* ordered Ga0.25Al0.75P (No. 156): PBEsol volume 20 Å³/atom
* In6ZrLi (No. 123): PBEsol volume 22 Å³/atom
* ordered Mg0.25Cd0.75S0.5Se0.5 (No. 166): r2SCAN volume 21 Å³/atom
* ordered Ge0.5Sn0.5VC (No. 156): PET-OMat-S (machine-learned potential) volume 16 Å³/atom
* ZnKSO4F (No. 15): r²SCAN+D3(BJ)-ATM volume 13 Å³/atom
* Sr3Na3P2Sb (No. 189): LDA volume 26 Å³/atom
* L12 Pt3Hf: optB88-vdW volume 16 Å³/atom [experimental value: Pt3Hf (P63/mmc): volume 15.83 Å³/atom (diffraction)]
* Mg4CdSSe4 (Imm2): PBEsol volume 26 Å³/atom
* TiMnTe4 (P-3m1): LDA volume 25 Å³/atom
* Al2PtCo (No. 4): PET-OMat-S (machine-learned potential) volume 14 Å³/atom
* Ta2MoCu6Al3 (Cmmm): PBEsol volume 13 Å³/atom
* Ca2SnO4 (Pbam), at 12 GPa: r2SCAN volume 12 Å³/atom [experimental value: Ca2SnO4 (Pbam) at ambient pressure: volume 13.02 Å³/atom (diffraction)]